First-principles data

Task: estimate the PBEsol result for Hg2SeS (space group P-4m2).
Answer: frequency of the highest optical mode at Γ in the computed cell 254.1 cm-1 and mixing enthalpy with respect to F-43m HgSe and F-43m HgS 4.963 meV atom⁻¹

Q: What does rVV10 give for Zr2PtS3Se3 (space group P3m1)?
A: The V/N is 23.3 Å³ per atom.

Task: estimate the MACE-MPA-0 (machine-learned potential) result for PtMo3Nb2Ta2 (space group Pmmm).
Answer: bulk elastic modulus 248 GPa

Task: estimate the CHGNet 0.3.0 (machine-learned potential) result for V2MoO8 (space group Cmm2) (+2% uniaxial strain along [001]).
Answer: V/N 13.9 Å³ per atom
Experiment gives unstrained V2MoO8 (Cmm2) a volume of 13.18 Å³/atom (diffraction).

Q: What does PET-OMAD-S (machine-learned potential) give for NiTeSe (space group P3m1)?
A: The V/N is 19.5 Å³ per atom.

Task: estimate the r²SCAN result for ilmenite-type ZnGeO3 (space group R-3) (+2.4% biaxial strain in the (0001) plane).
Answer: strain perpendicular to the (0001) plane -1.685 %

Q: What does PET-OMat-S (machine-learned potential) give for Be3HgS2Te2 (space group R3m)?
A: The V/N is 23.7 Å³ per atom.

Q: What does HSE06 give for CuYSe2 (space group P3m1)?
A: The calculated Eg (direct) is 1.390 eV.